| Crystal | Symmetry | Method | Remark | Magnetic moment [μ_B/atom] | lab value |
|---|---|---|---|---|---|
| RbTlOsCl6 | C2 | r²SCAN+rVV10 | - | 0.00 | - |
| NaTeCl6 | C2/m | r²SCAN+rVV10 | - | 0.00 | - |
| MnAuBr4 | P-1 | r²SCAN+U+rVV10 | - | 0.00 | - |
| U2N2Te | I4/mmm | r2SCAN meta-GGA | - | 0.80 | - |
| Np(HPO3)2 | P-3m1 | r²SCAN+rVV10 | - | 0.27 | - |
| La2Y3N4 | C2/m | r2SCAN meta-GGA | - | 0.00 | - |
| hcp terbium metal | P63/mmc | r²SCAN+D3 | in its own antiferromagnetic order; 4f moments left out | 0.00 | saturation moment per atom = 9.34 μB (low-temperature saturation magnetization) |
| Cs2PaSnTe4 | P2/m | r²SCAN+rVV10 | - | 0.00 | - |
| La6ReCl10 | P1 | r²SCAN+rVV10 | - | 0.00 | - |
| Na3MnH6 | Fm-3m | r2SCAN meta-GGA | - | 0.20 | - |
| LaY2Mg2 | Cmcm | r2SCAN meta-GGA | - | 0.00 | - |
| hcp Tm | P63/mmc | HSE06+D3 | 4f moments left out | 0.65 | saturation moment per atom = 7.14 μB |
| Ba6In5N | R-3c | r2SCAN meta-GGA | - | 0.00 | - |
| Y4Cu3Al | Pmm2 | r2SCAN meta-GGA | - | 0.01 | - |
| BiMgF6 | R-3 | r2SCAN meta-GGA | - | 0.00 | - |
| Cs2NbAt2Br4 | I4/mmm | r²SCAN+rVV10 | - | 0.11 | - |